How well do first-principles methods describe CuTi2S4 (R-3m)?

### Volume
| source | value | notes |
|---|---|---|
| expt. | 17.72 Å³/atom | 293 K, diffraction |
| r²SCAN | 17.64 Å³/atom | calculated |